DFT results

compound, space group, system, lab value, method, volume [Å³ per atom]
monoclinic CoPt₄Pd₃Si₈, #6, +1.2% uniaxial strain along [100], -, PET-OMat-S (machine-learned potential), 14.8
trigonal GeBiSb₃S₇, #156, -, -, rev-vdW-DF2, 23.9
trigonal NbSi₂C₃, #156, -1.2% biaxial strain in the (11-20) plane, -, DFT-PBE, 11.5
rhombohedral GaAlO₃, #155, -2.4% biaxial strain in the (10-10) plane, -, PBE+SOC, 9.1
orthorhombic InAl₃P₂As₂, #25, +1.5% biaxial strain in the (010) plane, -, MACE-MPA-0 (machine-learned potential), 23.8
monoclinic WSeS, #8, -1% biaxial strain in the (001) plane, -, GFN1-xTB (tight binding), 17.5
rhombohedral BaSnNCl, #160, -, -, PBE+D3(BJ), 25.0
SmO, Fm-3m, -, volume 15.52 Å³/atom (diffraction), DFT-PBE, 16.0